Computed values

crystal	symmetry	theory	calculated band gap [eV]	experiment
CrUO$_4$	Pbcn	r²SCAN+U	1.94	-
Sc6GaN6	P4/nmm	r²SCAN	0.00	-
CdSnSe$_2$	Cmc2$_1$	DD-r²SCANH with spin-orbit coupling	2.06	-
Ca$_9$Y$_2$O$_{12}$	C2/m	HSE06	5.05	-
ThO(CO$_3$)	P$\bar{6}$2c	HSE06	6.19	-
β-Ta	P4$_2$/mnm	r²SCAN	0.00	Ta (Im-3m): band gap 0 eV (a metal, no gap)
Li$_2$MgSnSe$_4$	Pc	HSE06	2.88	Li2MgSnSe4 (orthorhombic): band gap 2.62 eV
InGa$_3$Se$_5$	I2$_1$2$_1$2$_1$	HSE06	0.64	-